Computed values

Q: What does PET-MAD-S 1.6 (machine-learned potential) give for LiAlNbP3 [Ama2] (remark: doubtful: it relaxed to a cell whose proportions differ from the given one's by over 8%)?
A: The softest optical mode frequency at q = 0 (negative if unstable) is 27.06 cm^-1.

Q: What does GW (G₀W₀@PBE) give for CaPbTi2O6 [P4/mmm]?
A: The calculated energy band gap is 3.17 eV.

Task: estimate the LDA result for SnMgO2 [P4mm].
Answer: volume 16.7 A^3/atom

Q: What does HSE06 give for KBiCrO3 [Imm2]?
A: The calculated energy band gap is 0.00 eV.

Q: What does PBE give for Au9Ag2CuIn3 [P3m1] (at 8 GPa)?
A: The density of states within about 0.4 eV of the Fermi energy is 0.311 states/eV per atom.

Task: estimate the PBEsol result for TiNi2Au [Fm-3m].
Answer: volume 13.1 A^3/atom

Q: What does PBE give for Y2HgP2Br2 [R3m]?
A: The volume is 30.3 A^3/atom.

Q: What does PBEsol give for CsKTe [F-43m]?
A: The softest optical mode frequency at q = 0 (negative if unstable) is 77.89 cm^-1 and the average ε∞ is 3.613.

Q: What does r2SCAN give for Ba3HfZr2O9 [P4/mmm]?
A: The E_form is -3.62 eV per atom.

Task: estimate the PBE result for NiSi2 [Fm-3m] (at 4 GPa).
Answer: cell parameter a 5.397 Å, density ρ 4.853 g/cc, mean NN distance 2.337 Å, minimum first-shell distance around Ni 2.337 Å, longest Ni bond length in the first coordination shell 2.337 Å and volume change -2.512 %
As measured, NiSi2 (C1, Fm-3m) at ambient pressure has a = 5.4 Å. As measured, NiSi2 (Fm-3m) at ambient pressure has a density of 4.83 g/cm³.

Task: estimate the LDA result for TiSO5 [Pnma] (+1.5% shear deformation between [100] and [001]) (remark: doubtful).
Answer: hole eff. mass (directional harmonic avg.) 1.533 mₑ

Q: What does r2SCAN give for Mn3Zn2Al [P4/mmm]?
A: The total magnetic moment per atom is 1.55 μB/atom.

Task: estimate the PET-MAD-S 1.6 (machine-learned potential) result for TaNbSb2O10 [Pm].
Answer: softest optical mode frequency at q = 0 (negative if unstable) -29.85 cm^-1

Task: estimate the rSCAN result for InH2F [P4/mmm].
Answer: calculated energy band gap 0.00 eV

Q: What does PBEsol give for CoIrTi2CuAl5 [Pm]?
A: The avg. NN distance at the Ti site (8 neighbors) is 2.743 Å.

Q: What does PBEsol give for hexagonal LaBr3 (biaxial ε∥ = +2.4%, (0001) plane) (remark: without LO-TO splitting)?
A: The ω_max(Γ) is 152 cm^-1.

Q: What does WC give for KNbCl6 [F-43m] (biaxial ε∥ = +2.4%, (001) plane)?
A: The calculated Eg^dir is 2.010 eV.

Task: estimate the PBE result for Hf3ZrNb2N6 [P3m1] (biaxial ε∥ = -1.2%, (0001) plane) (remark: doubtful).
Answer: total energy per atom referenced to zero strain 3.807 meV per atom

Q: What does PET-OMAD-S (machine-learned potential) give for Sb4Bi3Br3 [C2/m] (remark: doubtful: it relaxed to a cell whose proportions differ from the given one's by over 8%)?
A: The volume is 31.6 A^3/atom.

Q: What does PBEsol give for Rb4HgP2 [R-3m] (remark: doubtful)?
A: The average ε∞ is 5.057 and the polarization-averaged long-wavelength refractive index is 2.249.

Task: estimate the SevenNet-l3i5 (machine-learned potential) result for ScAl2GaO6 [R3].
Answer: E_form -2.81 eV per atom

Q: What does PBEsol give for KSnP [P6_3mc] (remark: without LO-TO splitting)?
A: The ω_max(Γ) is 311 cm^-1.

Task: estimate the GW (G₀W₀@LDA) result for RbCuTiN2 [P-4m2].
Answer: calculated Eg^dir 1.922 eV

Task: estimate the r2SCAN result for rock-salt GaN (remark: without LO-TO splitting).
Answer: ω_max(Γ) 264 cm^-1
Measurements on GaN (F-43m) find a highest zone-centre phonon of 552 cm⁻¹.

Task: estimate the PBE+D4 result for In2SbAs [P1].
Answer: calculated energy band gap 0.00 eV
Experimentally, InAs0.50Sb0.50 (alloy, zinc blende, F-43m) has a band gap of 0.11 eV (film, 5 K, magneto-infrared transmission).

Q: What does r2SCAN give for LaBiTi2O6 [P4/mmm]?
A: The density of states within about 0.2 eV of the Fermi energy is 0.608 states/eV per atom.

Q: What does SevenNet-0 (machine-learned potential) give for Ti2Ta2NbIr5 [P4/mmm] (remark: without LO-TO splitting)?
A: The ω_max(Γ) is 170 cm^-1.

Q: What does PBE give for Ge3Si3N8 [Cc]?
A: The minimum first-shell distance around N is 1.733 Å and the longest N bond length in the first coordination shell is 1.882 Å.

Q: What does MACE-MPA-0 (machine-learned potential) give for Pb2TiTaO6 [P4/mmm]?
A: The volume is 13.3 A^3/atom.

Q: What does PBEsol give for InGa3AlP5 [R3m] (biaxial ε∥ = +0.75%, (0001) plane)?
A: The softest optical mode frequency at q = 0 (negative if unstable) is 46.98 cm^-1.

Q: What does LDA give for CaF2-type CoSi2 (uniaxial [110] strain of +3%)?
A: The density of states within about 0.2 eV of the Fermi energy is 0.338 states/eV per atom, the avg. Fermi velocity vF is 7.451 10⁵ m/s, the total energy per atom referenced to zero strain is 7.283 meV per atom and the uniaxial tensile stress (negative in compression) is 6.941 GPa.

Q: What does SevenNet-0 (machine-learned potential) give for ScTaO4 [I41md]?
A: The volume is 12.2 A^3/atom.